{"compound": "Cs2NaCoC6N6", "space_group": "Fm-3m", "method": "DD-r2SCANH", "computed energy gap [eV]": 9.75}
{"compound": "Ga2AuRh4Fe", "space_group": "P4/mmm, #123", "system": "+1.5% (001) biaxial strain", "method": "PBEsol", "unit-cell parameter a [Å]": 4.117, "unit cell dimension c [Å]": 6.542, "crystallographic density D_x [g/cc]": 12.04, "average nearest-neighbor distance ⟨d_NN⟩ [Å]": 2.593, "distance from gold to the closest atom in its first coordination shell [Å]": 2.706, "maximum distance from Au to its first-shell neighbors [Å]": 2.911}
{"compound": "Cu2Rb2STe", "space_group": "Amm2, #38", "system": "under uniaxial strain of +1.5% in the [010] direction", "method": "PBEsol", "V/N [A^3/atom]": 33.4}
{"compound": "Al7P6Sb", "space_group": "Cm, #8", "system": "at 1 GPa", "method": "TASK", "orientationally averaged effective hole mass (harmonic average) [m_0]": 0.363}
{"compound": "In3GaN3Sb", "space_group": "P3m1", "system": "+1.5% uniaxial strain along [0001]", "method": "LAK", "mean density of states in a window of roughly ±0.2 eV centred on E_F [states/eV per atom]": 0.160}
{"compound": "copper metasilicate (CuSiO3)", "space_group": "Pmma, #51", "system": "-0.8% (001) biaxial strain", "method": "PBE0", "remark": "not the ground state", "computed energy gap [eV]": 4.51, "observed": "unstrained CuSiO3 (dehydrated dioptase, R-3): band gap 3.52 eV (powder, 300 K, UV-VIS reflectance)"}
{"compound": "silver zinc phosphate (AgZnPO4)", "space_group": "I-4, #82", "method": "PBEsol", "remark": "doubtful", "orientationally averaged effective hole mass (harmonic average) [m_0]": 1.859}
{"compound": "SnZnNa2Te4", "space_group": "I-4, #82", "method": "HSE06", "computed direct band gap [eV]": 2.032, "orientationally averaged effective hole mass (harmonic average) [m_0]": 0.451}
{"compound": "Ir3Co4", "space_group": "R3m", "system": "+2% uniaxial strain along [1-100], other dimensions held", "method": "PBEsol", "total magnetic moment per atom [μB/atom]": 0.97}
{"compound": "Ru4Fe5Si3", "space_group": "Imm2, #44", "method": "r2SCAN", "formation energy [eV/atom]": -0.37}
{"compound": "K3Cl2Br", "space_group": "P-3m1, #164", "method": "TPSS", "average electron effective mass [m_0]": 0.43}
{"compound": "Ni2NpSi2", "space_group": "I4/mmm, #139", "method": "HSE06", "remark": "doubtful: the cells may be in different spin or electronic states, so their differences needn't come from the stated change", "max. atomic spin moment m_s [μB]": 3.111}